DFT results

In2Sc6N (space group Fm-3m, cubic), +3% biaxial (111) strain at constant perpendicular cell length by GGA-PBEsol → D(E) averaged from about 0.2 eV below to about 0.2 eV above E_F 0.931 states/eV per atom, strain energy 20.68 meV per atom, ⟨σ_∥⟩ (tension positive) 5.325 GPa
MnNi3Lu2Ge4 (space group P-4m2, tetragonal) by MS-PBEl → D(E) averaged from about 0.2 eV below to about 0.2 eV above E_F 0.498 states/eV per atom, spin polarisation of the electronic states near the Fermi level 17.79 %, maximum site-projected spin moment 3.056 μ_B
Pd7Ti (space group P-6m2, hexagonal) by GGA-PBEsol → D(E) averaged from about 0.2 eV below to about 0.2 eV above E_F 1.137 states/eV per atom, shear modulus (VRH average) 59.98 GPa, Young's modulus (Voigt–Reuss–Hill average) 163.9 GPa, stiffness matrix element C11 293.5 GPa, stiffness matrix element C12 168.8 GPa, stiffness matrix element C13 144.0 GPa
hcp Cu, +3% (0001) biaxial strain by GGA-PBEsol → D(E) averaged from about 0.2 eV below to about 0.2 eV above E_F 0.322 states/eV per atom, average Fermi velocity 9.568 10⁵ m/s, strain energy 17.99 meV per atom, ⟨σ_∥⟩ (tension positive) 7.942 GPa
InAu2Ce (space group Fm-3m, cubic) by PBEsol+SOC → D(E) averaged from about 0.2 eV below to about 0.2 eV above E_F 1.593 states/eV per atom, maximum site-projected spin moment 0.430 μ_B, max. abs. orbital moment on a single atom 0.356 μ_B
MgSc3O (space group Cmcm) by TM → D(E) averaged from about 0.2 eV below to about 0.2 eV above E_F 0.749 states/eV per atom
Co2SiGe (space group Cm, monoclinic), +1.6% [001] uniaxial strain by vdW-DF3-opt2 → D(E) averaged from about 0.2 eV below to about 0.2 eV above E_F 0.533 states/eV per atom
CaAu4P2 (space group R-3m) by HSE → D(E) averaged from about 0.2 eV below to about 0.2 eV above E_F 0.102 states/eV per atom
Pt4FeNi3 (space group P4/mmm, tetragonal) by LAK → D(E) averaged from about 0.2 eV below to about 0.2 eV above E_F 0.831 states/eV per atom, spin polarisation of the electronic states near the Fermi level -66.38 %, maximum site-projected spin moment 3.349 μ_B
NbV2CrN4 (space group C2/m, monoclinic) by r²SCAN → D(E) averaged from about 0.2 eV below to about 0.2 eV above E_F 0.514 states/eV per atom, spin polarisation of the electronic states near the Fermi level 35.28 %, maximum site-projected spin moment 2.362 μ_B
Al6TiCo (space group P-6m2, hexagonal) by SCAN → D(E) averaged from about 0.2 eV below to about 0.2 eV above E_F 0.396 states/eV per atom
CoCu7 (space group P2/m), on the lattice of AgCu7 by r²SCAN → D(E) averaged from about 0.2 eV below to about 0.2 eV above E_F 0.362 states/eV per atom, spin polarisation of the electronic states near the Fermi level -25.31 %, maximum site-projected spin moment 1.853 μ_B
PbMgBa6O2 (space group Fm-3m, cubic), +1% (001) biaxial strain by r²SCAN+rVV10 → D(E) averaged from about 0.2 eV below to about 0.2 eV above E_F 0.869 states/eV per atom, strain energy 1.100 meV per atom, ⟨σ_∥⟩ (tension positive) 0.517 GPa
Ir8Ni (space group I4/mmm), +1.5% uniaxial strain along [100] by HSE → D(E) averaged from about 0.2 eV below to about 0.2 eV above E_F 0.859 states/eV per atom, strain energy 4.960 meV per atom, uniaxial stress (tension positive) 7.574 GPa
Bi4Sc5Se (space group Immm, orthorhombic) by r²SCAN → D(E) averaged from about 0.2 eV below to about 0.2 eV above E_F 0.295 states/eV per atom
Pd8Ta (space group I4/mmm, tetragonal) by r²SCAN → D(E) averaged from about 0.2 eV below to about 0.2 eV above E_F 0.699 states/eV per atom, shear modulus (VRH average) 67.62 GPa, Young's modulus (Voigt–Reuss–Hill average) 182.2 GPa, stiffness matrix element C11 313.0 GPa, stiffness matrix element C12 112.9 GPa, stiffness matrix element C13 172.5 GPa
Zn5Sr (space group F-43m, cubic) by MS-PBEl → D(E) averaged from about 0.2 eV below to about 0.2 eV above E_F 0.369 states/eV per atom
In4AuAgLa2 (space group Amm2, orthorhombic) by SG4 → D(E) averaged from about 0.2 eV below to about 0.2 eV above E_F 0.449 states/eV per atom
Al5CuRu4 (space group P4/mmm, tetragonal) by WC → D(E) averaged from about 0.2 eV below to about 0.2 eV above E_F 0.607 states/eV per atom
Cu4RuTa (space group F-43m, cubic) by SCAN+rVV10 → D(E) averaged from about 0.2 eV below to about 0.2 eV above E_F 0.566 states/eV per atom
CoMnGe (space group P6_3/mmc, hexagonal), uniaxial ε_[11-20] = -2.25%, ε_⊥ = 0 by SOGGA → D(E) averaged from about 0.2 eV below to about 0.2 eV above E_F 0.804 states/eV per atom, spin polarisation of the electronic states near the Fermi level -13.64 %, maximum site-projected spin moment 2.401 μ_B; vs observed: CoMnGe (hexagonal Ni2In-type, P63/mmc): ordered moment = 2.4 μB (for Mn, NMR)
cubic perovskite NbSrO3, +1.6% biaxial (111) strain at constant perpendicular cell length by GGA-PBEsol → D(E) averaged from about 0.2 eV below to about 0.2 eV above E_F 0.245 states/eV per atom, strain energy 7.880 meV per atom, ⟨σ_∥⟩ (tension positive) 6.227 GPa
NbAl2Hf2N5 (space group R-3m, rhombohedral) by GGA-PBEsol → D(E) averaged from about 0.2 eV below to about 0.2 eV above E_F 0.166 states/eV per atom
Pd2Ni2SbAs (space group P4mm, tetragonal) by v2-sregTM → D(E) averaged from about 0.2 eV below to about 0.2 eV above E_F 0.743 states/eV per atom